First-principles data

crystal; space group; method; ΔHf [eV/atom]; measured
Fe₃Al; I4/mmm, no. 139; DFT-r2SCAN; -0.16; Fe3Al (Fm-3m): formation enthalpy = -78 kJ/mol (assessed experimental data)
KW2SbO8; P-1; DFT-r2SCAN; -2.14; -
HgGa₂S₂; R3̄m, no. 166; r2SCAN+rVV10; -0.58; -
PdO2; P-3m1; DFT-r2SCAN; -0.43; -